With optB86b-vdW, we obtain for lanthanum aluminum germanide (I4₁md, No. 109) (remark: doubtful: it includes the strain energy of another functional's geometry) an E_form of -0.75 eV atom⁻¹.
With GGA-PBEsol, we obtain for CsRbLiInH6 (P3m1) (remark: without LO-TO splitting) a highest optical phonon frequency at Γ of 1328 cm⁻¹.
With revTPSS, we obtain for CaLaSe2 (P4/mmm) an average volume per atom of 27.2 Å3/atom.
With r²SCAN+D3(BJ)-ATM, we obtain for CsCu₄P₃ (R3̄m, No. 166) an electronic density of states near the Fermi level (within about 0.2 eV) of 0.445 states/eV per atom.
Calculations on Na₂CdPbO₄ (I4̄2m, No. 121) with r²SCAN yield a calculated VBM–CBM gap of 1.25 eV.
With r²SCAN, we obtain for Au₂AgZn (P4/mmm, No. 123) (external pressure of 8 GPa) an average volume per atom of 15.6 Å3/atom.
With PET-OMat-S (machine-learned potential), we obtain for HgGa4Bi4Te (R3m) a G_Hill of 17.42 GPa, a Young's modulus E in the Hill approximation of 44.82 GPa, an elastic constant C11 of 60.60 GPa, an elastic constant C12 of 22.47 GPa, an elastic constant C13 of 20.09 GPa and an elastic constant C33 of 68.06 GPa.
With N12-SX, we obtain for CoSn₄ (Ccce, No. 68) a calculated VBM–CBM gap of 0.00 eV.
Calculations on scandium orthoniobate (I4₁/a, No. 88) with HSE yield a calculated VBM–CBM gap of 5.06 eV. Measurements on ScNbO4 (P2/c) find an optical gap of 4.8 eV (from a fit with excitons, not a Tauc plot, at room temperature, by diffuse reflectance, on a powder).
With SCAN, we obtain for TlPN₂ (Fd3̄m, No. 227) (same cell size and shape as CsPN₂) a calculated VBM–CBM gap of 1.20 eV.
Calculations on Sc₃Rh₂Ag (P4/mmm, No. 123) with r²SCAN yield a calculated VBM–CBM gap of 0.00 eV.
Calculations on IrCu3 (Pmmm) with PET-OMAD-S (machine-learned potential) yield a frequency of the lowest Γ-point optical mode (negative values denote imaginary frequencies) of 95.90 cm⁻¹.
With HSEsol, we obtain for Cu₂ScGaSe₄ (I4̄2m, No. 121) a calculated VBM–CBM gap of 1.88 eV.
With MACE-MPA-0 (machine-learned potential), we obtain for SrMgTaPt₂ (I4̄m2, No. 119) an elastic constant C44 of 27.81 GPa, a Poisson's ratio νH in the Hill approximation of 0.332, a speed of sound (longitudinal, polycrystalline) of 3.342 km s⁻¹, a polycrystalline transverse sound velocity of 1.677 km s⁻¹ and a Debye temperature ΘD from the average sound velocity of 200.0 K.
Calculations on MgCdHgTe3 (Cm) with PET-MAD-S 1.6+D3(BJ) (machine-learned potential) yield a G_Hill of 11.97 GPa, a Young's modulus E in the Hill approximation of 32.69 GPa, a Poisson's ratio νH in the Hill approximation of 0.365, a speed of sound (longitudinal, polycrystalline) of 3.105 km s⁻¹, a polycrystalline transverse sound velocity of 1.431 km s⁻¹ and a Debye temperature ΘD from the average sound velocity of 148.0 K.
With r²SCAN, we obtain for Fr₄Au₄Se₃S (Imm2, No. 44) (external pressure of 3 GPa) a calculated VBM–CBM gap of 1.96 eV.
Calculations on CsBiN (C2/m, No. 12) (+1% biaxial strain parallel to (010)) with HSE (remark: doubtful: it relaxed to a cell whose proportions differ from the given one's by over 8%) yield a calculated VBM–CBM gap of 0.00 eV.
With HSE, we obtain for HfZr₂Pd (P4/mmm, No. 123) a frequency of the lowest Γ-point optical mode (negative values denote imaginary frequencies) of 83.26 cm⁻¹.
With vdW-DF3-opt2, we obtain for Zn₂GeSiAs₄ (I4̄2m, No. 121) an average volume per atom of 22.4 Å3/atom.
Calculations on Mg₇CdO₈ (Pmmm, No. 47) with HSE yield a calculated VBM–CBM gap of 4.67 eV.
With GGA-PBEsol, we obtain for FrAgF₅ (C2/m, No. 12) (-1% biaxial strain parallel to (010)) (remark: without LO-TO splitting) a highest optical phonon frequency at Γ of 597 cm⁻¹.
With GGA-PBEsol, we obtain for ScZrCoZn (P4mm) (+1.5% shear strain between [001] and [100]) a net magnetization of 0.12 Bohr magnetons per atom.
With GGA-PBEsol, we obtain for TiCuAl₆ (P4/mmm, No. 123) an average volume per atom of 15.1 Å3/atom.
Calculations on GaAlNP (R3m) with GGA-PBEsol yield an average volume per atom of 15.4 Å3/atom.